First-principles data

tetragonal LaBiAl2O6 [P4/mmm] was studied in r2SCAN+D3(BJ)-ATM, where its calculated band gap equals 3.53 eV.
wurtzite Si0.5Ge0.5 (external pressure of 4 GPa) was studied in LDA, where its density equals 4.218 g/cm³, its mean distance to the nearest neighbour equals 2.340 Å and its shortest distance from Si to another atom equals 2.340 Å.
cubic Sr2InTaO6 [Fm-3m] was studied in r²SCAN, where its calculated band gap equals 4.94 eV. As measured, Sr2InTaO6 (P21/c) has a band gap of 3.84 eV (powder, diffuse reflectance).
Within LDA, trigonal ordered Na0.75Li0.25S [P-3m1] ((0001)-plane biaxial strain: +2.4%) is found to have a lattice constant a of 4.397 Å, a lattice constant c of 9.527 Å, a density of 2.126 g/cm³, a mean distance to the nearest neighbour of 2.486 Å, a shortest distance from Na to its first shell of neighbours of 2.760 Å and a longest distance from Na to its first shell of neighbours of 2.890 Å.
trigonal WNbSe2Te2 [P3m1] was studied in PBE+D3(BJ), where its density equals 8.413 g/cm³, its mean distance to the nearest neighbour equals 2.630 Å, its lattice constant a equals 3.451 Å, its lattice constant c equals 13.20 Å and its mean distance from the Nb site to its 6 nearest neighbours equals 2.680 Å.
Within HSE06@PBE, tetragonal BaSrHf2O6 [I-42m] is found to have a calculated smallest direct gap of 5.616 eV.
Within PET-OMat-S (machine-learned potential), monoclinic Co2Ni2SiGe [Pm] is found to have an energy of formation of -0.35 eV per atom.
Within PET-MAD-S 1.6 (machine-learned potential), orthorhombic Tl3NbS2Se2 [Fmm2] ((001)-plane biaxial strain: -2.4%) is found to have a volume of 29.3 Å³ per atom.
tetragonal ordered GaP0.5As0.5 [P-4m2] (cell parameters taken from In2PAs) was studied in PET-OMat-S (machine-learned potential), where its bulk modulus equals 17 GPa.
Within vdW-DF, rock-salt ZrN [Fm-3m] (+4.5% biaxial strain in the (110) plane, other dimensions held) (remark: without LO-TO splitting) is found to have a top optical phonon of 403 cm⁻¹.
Within GGA-PBEsol, rhombohedral Mn2ZrTiO6 [R3] (remark: doubtful) is found to have a hole mass (harmonic mean over directions) of 5.657 m_e.
Within GGA-PBE, tetragonal CsInCl4 [P4_2/nmc] (external pressure of 2 GPa) is found to have a calculated band gap of 3.66 eV.
In3Sb3P4As2 [Cm] was studied in GGA-PBE, where its density equals 4.782 g/cm³, its mean distance to the nearest neighbour equals 2.630 Å, its lattice constant a equals 12.37 Å, its lattice constant b equals 4.530 Å, its lattice constant c equals 12.73 Å and its β of the conventional cell equals 106.8 °.
Within GFN1-xTB (tight binding), B3P2As [Cmc21] (remark: without LO-TO splitting) is found to have a top optical phonon of 770 cm⁻¹.
Within r2SCANh, trigonal Sr3SiSe [P3m1] (external pressure of 4 GPa) is found to have a calculated smallest direct gap of 1.222 eV.
Within PBEsol0, tetragonal ordered HgS0.5Te0.5 [P-4m2] ([001] axis strained uniaxially by +0.5%) is found to have a calculated smallest direct gap of 0.573 eV.
Within GGA-PBE, monoclinic CoCrGe2 [P2_1] is found to have a shortest distance from Co to its first shell of neighbours of 2.367 Å and a longest distance from Co to its first shell of neighbours of 3.000 Å.
ZrTi3O8 [C2/m] was studied in LDA, where its lattice constant a equals 9.191 Å, its lattice constant b equals 6.012 Å, its lattice constant c equals 4.629 Å, its density equals 4.711 g/cm³, its mean distance to the nearest neighbour equals 1.946 Å and its β of the conventional cell equals 90.50 °.
FeSi-type RuSi [P213] was studied in GW (G₀W₀@PBEsol) (remark: doubtful: the step to a band edge, which was taken from another method's bands, may not hold here), where its calculated smallest direct gap equals 0.396 eV. Experiment gives it a band gap of 0.26 eV (electrical transport).
Within GGA-PBE, a free-standing 2D crystal of ordered W0.5Mo0.5Te2 (under an in-plane biaxial strain of +1.6%) is found to have an electron affinity of 3.93 eV.
rhombohedral PdNi [R-3m] ((0001)-plane biaxial strain: -0.75%) was studied in revTPSS, where its net moment equals 0.51 μB per atom.
AgInOS [P3m1] was studied in PBE+D3(BJ), where its density of states within about 0.2 eV of the Fermi level equals 0.406 states/eV per atom.
cubic BaSrMgReO6 [F-43m] ([001] axis strained uniaxially by -1.5%) was studied in PW91, where its density of states within about 0.2 eV of the Fermi level equals 0.389 states/eV per atom, its spin polarisation near the Fermi level equals 76.55 % and its largest spin moment on one atom equals 0.653 μB.
hexagonal BaCuAs [P6_3/mmc] (external pressure of 1 GPa) was studied in r²SCAN, where its volume equals 24.7 Å³ per atom.